We ran HSE06+D3 on triclinic C<sub>7</sub>H<sub>8</sub>O<sub>2</sub>Se (P-1) and found that its computed E<sub>g</sub> is 3.45 eV.
When trigonal VInCaF<sub>6</sub> (P312) is calculated with PBEsol+DMFT, the computed E<sub>g</sub> is 2.36 eV.
When Y2CN2O2 (P63/mmc) is calculated with HSE, the computed E<sub>g</sub> is 5.21 eV.
When chalcopyrite CuBSe<sub>2</sub> (-1.5% biaxial strain parallel to (001)) is calculated with WC, the computed E<sub>g</sub> is 1.47 eV.
We ran AM05 on monoclinic InRbI<sub>4</sub>O<sub>12</sub> (C2) (+1% biaxial strain parallel to (001)) and found that its computed E<sub>g</sub> is 2.95 eV.
We ran HSE on Ta2V3W (R-3m) (+2% biaxial strain in the (11-20) plane, other dimensions held) and found that its computed E<sub>g</sub> is 0.00 eV.
When tetragonal SnAuCo<sub>2</sub> (P4/mmm) (-2% biaxial strain parallel to (100)) is calculated with PBEsol+SOC, the computed E<sub>g</sub> is 0.00 eV.
When cubic NiMoW<sub>2</sub> (Fm-3m) (keeping the Ti<sub>2</sub>MoNi lattice) is calculated with HSE, the computed E<sub>g</sub> is 0.00 eV.
When rhombohedral ScNaO<sub>2</sub> (R-3m) (keeping the NaYbO<sub>2</sub> lattice) is calculated with DSH, the computed E<sub>g</sub> is 6.92 eV.
When L12 Pd<sub>3</sub>Fe (spins antiparallel between neighbouring (111) planes) is calculated with r²SCAN, the computed E<sub>g</sub> is 0.00 eV. Experiment gives Pd3Fe (Pm-3m) a band gap of 0 eV (a metal, no gap).
When tetragonal Np (neptunium) (P4/nmm) (+3.6% biaxial strain in (001), no Poisson relaxation) is calculated with SOGGA11, the computed E<sub>g</sub> is 0.00 eV. Measurements on unstrained Np (β, P4/nmm) find a band gap of 0 eV (metallic, no gap).
When Pb3CdSeTe3 (Cm) (at 2 GPa) is calculated with r²SCAN, the computed E<sub>g</sub> is 0.61 eV.
We ran GGA-PBEsol on Ti3Se5 (C2/c) (+3.6% uniaxial strain along [010], other dimensions held) and found that its computed E<sub>g</sub> is 0.00 eV.
We ran DD-RSH-CAM on monoclinic SnTi<sub>2</sub>Ca<sub>2</sub>O<sub>8</sub> (C2/m) (+3% [001] uniaxial strain, lateral dimensions fixed) and found that its computed E<sub>g</sub> is 6.39 eV.
We ran HSE on rhombohedral Al<sub>3</sub>B<sub>2</sub>Sb<sub>3</sub>As<sub>2</sub> (R3m) and found that its computed E<sub>g</sub> is 0.00 eV.
When trigonal MoV<sub>2</sub>Se<sub>2</sub>Te<sub>4</sub> (P3m1) (keeping the Nb<sub>2</sub>MoSe<sub>2</sub>Te<sub>4</sub> lattice) is calculated with HSE, the computed E<sub>g</sub> is 0.36 eV.
When hexagonal GaZn<sub>4</sub>Pt<sub>2</sub>Si (P-6m2) is calculated with TM, the computed E<sub>g</sub> is 0.00 eV.
We ran TM on B2 RhFe (Pm-3m) (on the lattice of RhGa) and found that its computed E<sub>g</sub> is 0.00 eV.
We ran HSE on monoclinic HgCu<sub>2</sub>GeSeS<sub>2</sub>Te (Cm) (keeping the Cu<sub>2</sub>HgSiSeS<sub>2</sub>Te lattice) and found that its computed E<sub>g</sub> is 0.81 eV.
We ran EV93 on tetragonal Al<sub>4</sub>InAs<sub>4</sub>Sb (I-4m2) and found that its computed E<sub>g</sub> is 1.37 eV.
When monoclinic ordered Zr<sub>2</sub>Al<sub>0.5</sub>In<sub>0.5</sub> (Cm) is calculated with HSE12s, the computed E<sub>g</sub> is 0.00 eV.
We ran MS0 on tetragonal ZnNi<sub>2</sub>Sc (P4/mmm) and found that its computed E<sub>g</sub> is 0.00 eV.
We ran HSE on trigonal ZnMnBaF<sub>6</sub> (P312) and found that its computed E<sub>g</sub> is 4.73 eV.
When rhombohedral Mg<sub>3</sub>Hg<sub>2</sub>S<sub>4</sub>Se (R3m) (under +3% shear between [11-20] and [0001]) is calculated with HSE, the computed E<sub>g</sub> is 1.51 eV.
We ran PBEsol+DMFT on tetragonal PdFeN<sub>2</sub> (I-42d) and found that its computed E<sub>g</sub> is 0.00 eV.
When monoclinic Cu<sub>3</sub>K<sub>2</sub>Br<sub>5</sub> (C2/m) is calculated with HSE, the computed E<sub>g</sub> is 3.07 eV.
We ran SCAN+rVV10 on trigonal Pt<sub>3</sub>NbSe<sub>6</sub>Te<sub>2</sub> (P3m1) and found that its computed E<sub>g</sub> is 0.00 eV.
When hexagonal Ga<sub>6</sub>Ba<sub>5</sub> (P-6m2) (keeping the Ba<sub>5</sub>Al<sub>6</sub> lattice) is calculated with rev-vdW-DF2, the computed E<sub>g</sub> is 0.00 eV.
We ran optPBE-vdW on tetragonal TaO<sub>2</sub> (tantalum(IV) oxide) (I4<sub>1</sub>/a) and found that its computed E<sub>g</sub> is 0.46 eV. In the lab, TaO2 (P42/mnm) shows a band gap of 0.3 eV (film, spectroscopic ellipsometry).
We ran vdW-DF3-opt1 on Hg4AgCuAl2 (R-3m) and found that its computed E<sub>g</sub> is 0.00 eV.
We ran BLYP on tetragonal Mo<sub>7</sub>Ta (P4/mmm) and found that its computed E<sub>g</sub> is 0.00 eV.
We ran LDA on ZrTi4Ir (C2/m) (+1.5% biaxial strain in the (001) plane) and found that its computed E<sub>g</sub> is 0.00 eV.